AlNaTe<sub>2</sub> (P-3m1, trigonal)
functional: BEEF-vdW
minimum optical phonon frequency ω<sub>min</sub> at the Γ point (imaginary modes negative): 82.17 cm⁻¹

AlGaN<sub>2</sub> (R3m, rhombohedral), +0.5% axial strain in the [11-20] direction
functional: r2SCAN
average strain perpendicular to the loading direction: -0.121 %

Hg<sub>3</sub>MgS<sub>2</sub>Te<sub>2</sub> (R3m, rhombohedral)
functional: r2SCAN
calculated energy gap: 0.00 eV

Mg2Cd2Se3S (P1)
functional: PBEsol
conduction-band effective mass: 0.13 m0

SrHOI (P6<sub>3</sub>mc, hexagonal)
functional: r2SCAN+D3(BJ)
calculated smallest valence-to-conduction band gap at the same k-point: 4.212 eV

yttrium indium oxide (YInO<sub>3</sub>) (Pnma, orthorhombic), +1.6% (010) biaxial strain, out-of-plane dimension fixed
functional: PBEsol
strain energy: 8.140 meV atom⁻¹
avg. in-plane stress (+ = tension): 6.100 GPa

gamma-CuTi (P4/nmm, tetragonal), (110) in-plane biaxial strain of -3%
functional: PBEsol
minimum optical phonon frequency ω<sub>min</sub> at the Γ point (imaginary modes negative): 170.1 cm⁻¹

Al4P3Sb (R3m), +2.4% uniaxial strain along [0001], other dimensions held
functional: HSE06
calculated smallest valence-to-conduction band gap at the same k-point: 1.297 eV

ZnIr<sub>3</sub> (I4/mmm, tetragonal)
functional: PET-OMat-S (machine-learned potential)
remark: without LO-TO splitting
ω<sub>max</sub>(Γ): 214 cm⁻¹

Pb<sub>2</sub>TeBr<sub>2</sub> (R-3m, rhombohedral)
functional: LDA
bulk modulus: 25 GPa

Cd<sub>3</sub>MgBa<sub>2</sub>Ge<sub>4</sub> (C222, orthorhombic), (001) in-plane biaxial strain of +0.5%
functional: r2SCAN
longest Mg–X distance (X = first-shell neighbor): 2.771 Å
lattice strain perpendicular to the (001) planes: -0.404 %

Ba<sub>3</sub>S<sub>2</sub>Te (P-3m1, trigonal), cell parameters taken from Pb<sub>3</sub>S<sub>2</sub>Te
functional: r2SCAN
calculated energy gap: 1.36 eV

In2BNAs2 (Cm), on the lattice of In2BNP2
functional: PBEsol
average DOS within approximately ±0.2 eV of the Fermi level: 0.099 states/eV per atom

LaH<sub>2</sub>I (P-3m1, trigonal), +3.6% shear deformation between [11-20] and [0001]
functional: LDA
remark: without LO-TO splitting
ω<sub>max</sub>(Γ): 1071 cm⁻¹

indium vanadate (InVO<sub>4</sub>) (I4<sub>1</sub>/amd, tetragonal)
functional: r2SCAN+rVV10
calculated energy gap: 3.03 eV

wurtzite beryllium oxide, (10-10) in-plane biaxial strain of +2%
functional: LDA
average volume per atom: 6.9 Å³ per atom
measured: unstrained BeO (P63mc): volume = 6.90 Å³/atom (diffraction)

Ag<sub>8</sub>SF<sub>6</sub> (R-3, rhombohedral)
functional: SG4
bulk modulus: 71 GPa

ZrSc<sub>2</sub>MgN<sub>4</sub> (I-42m, tetragonal)
functional: mBEEF
harmonic mean of the directional hole effective masses: 1.950 m0

ScAuZnAl (F-43m)
functional: PBEsol
average DOS within approximately ±0.2 eV of the Fermi level: 0.294 states/eV per atom
average v<sub>F</sub>: 8.108 10⁵ m/s
polycrystalline shear modulus in the Voigt-Reuss-Hill approximation: 35.98 GPa
Young's modulus E in the Hill approximation: 97.63 GPa
elastic stiffness coefficient c<sub>11</sub>: 135.6 GPa
elastic stiffness coefficient c<sub>12</sub>: 102.4 GPa

Ru<sub>5</sub>Nb (P-62m, hexagonal)
functional: r2SCAN
ab-plane electron-phonon resistivity at 300 K: 33.59 μΩ cm
phonon-limited resistivity along the c axis at 300 K: 22.58 μΩ cm
e-ph coupling constant: 0.697
electron mean free path at 300 K: 3.055 nm

HfK<sub>2</sub>F<sub>4</sub>BrCl (Cm, monoclinic), at p = 1.5 GPa
functional: EV93
calculated energy gap: 5.59 eV

AuAgPt<sub>2</sub> (P2/m, monoclinic), (001) in-plane biaxial strain of -1%
functional: r2SCAN
average volume per atom: 16.0 Å³ per atom

Ga<sub>2</sub>AgLiS<sub>4</sub> (I-42m, tetragonal), (001) in-plane biaxial strain of +1.2%
functional: LDA
calculated smallest valence-to-conduction band gap at the same k-point: 1.424 eV

MoTiSnS<sub>5</sub>Se (Cm, monoclinic)
functional: LDA
average DOS within approximately ±0.4 eV of the Fermi level: 0.472 states/eV per atom